Calculated properties

tetragonal MgV₂O₃ [I4/mmm, tetragonal], transition: Néel
functional: HSE06 fit to orders, Monte Carlo
remark: from a model that lacks a coupling along its rows
T_N (HSE06, fit to magnetic configurations): 253 K

monoclinic WP₂Se₇ [C2, monoclinic]
functional: r²SCAN+rVV10
net magnetization: 0.00 Bohr magnetons per atom

orthorhombic LiSc₂O₃ [Immm, orthorhombic]
functional: r²SCAN
G-modulus: 111 GPa
Young's modulus: 270 GPa

MgPt [P213]
functional: r²SCAN
mean atomic volume: 16.0 A^3/atom

monoclinic Hf₃Ti₂Co₂Pd₁₃ [C2/m, monoclinic]
functional: PBEsol+DMFT at 600 K with a fixed double counting
magnetic-ion contribution to the states at the poorer edge of the DMFT gap (0 if there is no gap or a wide band sets it): 0.00 %

cubic Cr₃Co₂SiC [Fd3̄m, cubic], (311) face
functional: GGA-PBEsol
surface energy σ: 3.20 J m⁻²

rhombohedral Ca₇MnO₈ [R3̄m, rhombohedral]
functional: r²SCAN
ρ_calc: 3.60 g cm⁻³

orthorhombic V₃Fe₅Zn₂ [Pmma, orthorhombic]
functional: r²SCAN
ρ_calc: 7.33 g cm⁻³
energy relative to competing phases: 31 meV atom⁻¹
E_coh: 4.12 eV per atom
D(EF): 0.47 per eV per atom

Ca4CoN4 [I4/m]
functional: r²SCAN
enthalpy of formation: -0.67 eV per atom

monoclinic Zn₂MnO₃ [Cm, monoclinic]
functional: r²SCAN+U
B0: 138 GPa

BiPd2ZrS6 [P21/c], no spin
functional: r²SCAN+rVV10
mean atomic volume: 20.6 A^3/atom

orthorhombic Co₃In [Cmcm, orthorhombic]
functional: r²SCAN
ρ_calc: 8.94 g cm⁻³
energy relative to competing phases: 199 meV atom⁻¹
E_coh: 3.95 eV per atom
D(EF): 0.43 per eV per atom

La2Zr2O7 [Fd-3m]
functional: r²SCAN
B0: 170 GPa
lab value: bulk modulus 168 GPa (powder, synchrotron XRD in a diamond anvil cell)

TlYNbO2 [P1]
functional: r²SCAN
ρ_calc: 7.65 g cm⁻³
energy relative to competing phases: 128 meV atom⁻¹
E_coh: 5.92 eV per atom
D(EF): 0.25 per eV per atom

cubic AuCd [P2₁3, cubic]
functional: r²SCAN
net magnetization: 0.00 Bohr magnetons per atom

tetragonal ZrMoO₄ [I4₁md, tetragonal]
functional: r²SCAN
enthalpy of formation: -2.81 eV per atom